Calculated properties

optB88-vdW predicts that La$_{2}$CoPtC [P4/mmm, #123] has an atomic volume of 20.3 Å³ per atom.
r²SCAN gives TiNi$_{2}$Si$_{6}$ [P-3m1, #164] ((0001) plane strained biaxially by -3%) an atomic volume of 13.5 Å³ per atom.
r²SCAN gives Al2Se3 [Pna21] an atomic volume of 22.0 Å³ per atom. As measured, Al2Se3 (Cc) has a volume of 24.63 Å³/atom (diffraction).
r²SCAN predicts that La2Ir4GeSi3 [P-4m2] (-2.4% biaxial strain in the (001) plane) has an atomic volume of 17.4 Å³ per atom.
HSE06 predicts that Ba5Bi2OSe [P4/mmm] has an atomic volume of 37.9 Å³ per atom.
PBEsol predicts that Ga$_{5}$NPAs$_{3}$ [Cm, #8] (pressurized to 4 GPa) has an atomic volume of 18.6 Å³ per atom.
SevenNet-l3i5 (machine-learned potential) predicts that Ti$_{3}$Pt$_{3}$Ge$_{2}$Si [Imm2, #44] has an atomic volume of 17.6 Å³ per atom.
r2SCAN+D3(BJ) predicts that ReSeTe [P6$_{3}$mc, #186] has an atomic volume of 23.4 Å³ per atom.
PBEsol predicts that MnFeNi$_{2}$ [Pmmm, #47] (remark: not the ground state) has an atomic volume of 10.7 Å³ per atom.
r²SCAN gives CSi$_{4}$ [Imm2, #44] ((001) plane strained biaxially by +4.5%) an atomic volume of 16.4 Å³ per atom.
PBEsol predicts that MoAgPt [Cmmm] has an atomic volume of 15.5 Å³ per atom.
LDA+U gives dicesium uranyl tetrachloride [C2/m, #12] ((001) plane strained biaxially by +0.75%) an atomic volume of 26.6 Å³ per atom. Measurements on unstrained Cs2UO2Cl4 (C2/m) find a volume of 29.24 Å³/atom (diffraction).
r²SCAN gives YFe$_{2}$GeP [I4mm, #107] an atomic volume of 14.7 Å³ per atom.
rMS-RPBEl gives Y$_{3}$Pd$_{2}$In$_{3}$ [P-62m, #189] ((0001) plane strained biaxially by -1.6%) an atomic volume of 23.3 Å³ per atom.
PBEsol predicts that LaPdAs [P-6m2, #187] has an atomic volume of 21.8 Å³ per atom.
PBEsol predicts that bcc vanadium has an atomic volume of 13.0 Å³ per atom. As measured, it has a volume of 13.85 Å³/atom (diffraction).
LAK predicts that Cd$_{4}$SnSiO$_{8}$ [P2/m, #10] has an atomic volume of 12.2 Å³ per atom.
PBEsol gives LiMoPO [Pmma] (+1.2% biaxial strain in the (100) plane) an atomic volume of 14.3 Å³ per atom.
SevenNet-l3i5 (machine-learned potential) gives SrCa$_{2}$NP [P4/mmm, #123] an atomic volume of 22.9 Å³ per atom.
MACE-MPA-0 (machine-learned potential) predicts that SrLa$_{2}$SnO$_{6}$ [R3, #146] ((0001) plane strained biaxially by -1%) has an atomic volume of 16.1 Å³ per atom.
r²SCAN predicts that NbAg$_{2}$ [P6/mmm, #191] has an atomic volume of 17.1 Å³ per atom.
PBEsol predicts that CdZnS$_{2}$ [P3m1, #156] ((0001) plane strained biaxially by +1%) has an atomic volume of 22.2 Å³ per atom.
HSE06 gives Ga$_{2}$AlAs$_{3}$ [Cmc2$_{1}$, #36] (ordered, space group Cmc21, 33% unlike pairs) an atomic volume of 22.9 Å³ per atom.
MS-B86bl predicts that MgRh$_{2}$CoC [P4/mmm, #123] has an atomic volume of 12.4 Å³ per atom.